We ran PBE+D3 on HgSiO3 (R32) (remark: doubtful: the gap is so narrow that the bands may be crossed or inverted) and found that its calculated bandgap is 0.08 eV. When Al7As3PSb3 (P1) is calculated with HSE06+D3(BJ), the calculated bandgap is 1.88 eV. We ran HSE06@PBE on ordered Mg₀.₅Zn₀.₅Se (P3m1, #156) (biaxial ε∥ = +0.8%, (0001) plane) and found that its calculated bandgap is 2.60 eV. When Ba2ZrTiO6 (P4/mmm) is calculated with HSE03, the calculated bandgap is 3.55 eV. When Ba2ZrTiO6 (alloy, Pm-3m) is measured, the band gap is 3.3 eV (diffuse reflectance).